Simulation summary

We ran r²SCAN on PbSnGe3Si (space group #8) (Cm-type order, 57% pairs of dissimilar atoms) and found that its electronic density of states near the Fermi level (within about 0.4 eV) is 0.059 states/eV per atom and its energy relative to the Cm ordering with 71% unlike pairs is 1.463 meV atom⁻¹.

When Y4AuZn (space group P4/mmm) (+1.2% biaxial strain in the (001) plane) is calculated with r²SCAN, the εzz (z normal to the (001) plane) is -1.185 %.

We ran MACE-MPA-0 (machine-learned potential) on Cs4Au2PBi (space group #38) and found that its E_f is -0.4 eV/atom.

We ran PET-MAD-S 1.6 (machine-learned potential) on Sn3ZnPb2S6 (space group #12) and found that its K0 is 36 GPa.

When V3TaTi2C4 (space group #164) (at 16 GPa) is calculated with mBEEF, the total magnetic moment per atom is 0.2 μ_B/atom.

We ran PBEsol on NdBiSbO4Cl (space group I4/mmm) and found that its electronic density of states near the Fermi level (within about 0.4 eV) is 0.616 states/eV per atom, its spin polarization ratio near the Fermi energy is 96.48 % and its largest local magnetic moment (spin contribution) is 2.781 Bohr magnetons.

We ran WC on AgLaPbSe3 (space group #11) and found that its theoretical band gap Eg is 1.2 eV.

When InB3N2Sb2 (space group Pmm2) is calculated with r²SCAN+rVV10, the E_f is 0.8 eV/atom.

We ran MACE-MPA-0 (machine-learned potential) on InSbS2 (space group #123) (remark: without LO-TO splitting) and found that its highest-frequency Γ mode without LO–TO splitting is 169 cm⁻¹.

When CoNi2Cu3Al6 (space group Pm) is calculated with LDA, the total magnetic moment per atom is 0.0 μ_B/atom.

In the lab, unstrained HfSe2 (1T, P-3m1) shows a smallest direct gap of 2.02 eV (reflectivity). When 1T-HfSe2 (space group P-3m1) (+1.12% shear strain between [11-20] and [1-100]) is calculated with evGW@r²SCAN, the theoretical direct gap Eg,dir is 2.623 eV.

When Al2NiDy (space group #63) is calculated with PBEsol, the a-axis lattice constant is 4.030 Å, the unit cell dimension b is 9.993 Å, the c is 6.879 Å, the mass density is 6.598 g/cm³ and the average nearest-neighbor distance is 2.522 Å.

When HgZnSSe (space group #156) is calculated with MACE-MPA-0+D3(BJ) (machine-learned potential) (remark: without LO-TO splitting), the highest-frequency Γ mode without LO–TO splitting is 291 cm⁻¹.

We ran r²SCAN+rVV10 on CrAsS4 (space group #12) (initialized in the C2 phase) and found that its mass density is 3.363 g/cm³, its average nearest-neighbor distance is 2.215 Å, its a-axis lattice constant is 11.29 Å, its unit cell dimension b is 7.264 Å, its c is 6.144 Å and its conventional-cell β is 90.89 degrees.

When Pb4Ni3Pt2 (space group #156) (at 6 GPa) is calculated with r²SCAN+SOC, the electronic density of states near the Fermi level (within about 0.2 eV) is 0.477 states/eV per atom.

We ran PBEsol on Al5Sb3Se3 (space group #25) and found that its E_f is -0.4 eV/atom.

We ran r²SCAN on Zr3AlN (space group Cmcm) and found that its longest center-to-vertex distance in the Zr coordination polyhedron is 2.307 Å.

When C10H12P2O4 (space group #2) is calculated with PBEsol+D3(BJ), the effective mass of electrons is 1.78 m_e.

We ran optPBE-vdW on TiGeO4 (space group Cm) and found that its direction-averaged hole mass mh (harmonic mean) is 4.640 m_e.

When Al4PdSc5 (space group #123) is calculated with PET-OMat-S (machine-learned potential), the VRH shear modulus G is 37.52 GPa, the Hill-averaged Young's modulus is 97.49 GPa, the single-crystal elastic constant C11 is 102.5 GPa, the single-crystal elastic constant C12 is 73.83 GPa, the single-crystal elastic constant C13 is 72.51 GPa and the single-crystal elastic constant C33 is 89.09 GPa.

When Bi3O4At (space group #123) is calculated with r²SCAN, the direction-averaged hole mass mh (harmonic mean) is 0.547 m_e and the median of the energy distribution of optical transitions is 5.327 eV.

We ran r²SCAN on Ag3Ti5 (space group #123) and found that its single-crystal elastic constant C13 is 104.5 GPa, its single-crystal elastic constant C33 is 153.7 GPa, its single-crystal elastic constant C44 is 75.42 GPa, its VRH Poisson's ratio is 0.317, its polycrystalline longitudinal elastic wave velocity vl is 5.181 km s⁻¹ and its shear sound speed (polycrystalline) is 2.684 km s⁻¹.

We ran PET-OMat-S (machine-learned potential) on CoNb3Zr (space group #160) and found that its VRH shear modulus G is 39.51 GPa, its Hill-averaged Young's modulus is 108.9 GPa, its single-crystal elastic constant C11 is 199.3 GPa, its single-crystal elastic constant C12 is 124.5 GPa, its single-crystal elastic constant C13 is 123.3 GPa and its single-crystal elastic constant C33 is 198.9 GPa.

When Cs2InCrCl6 (space group Fm-3m) is calculated with PBEsol (remark: not the ground state), the softest optical mode frequency at q = 0 (negative if unstable) is 32.95 cm⁻¹.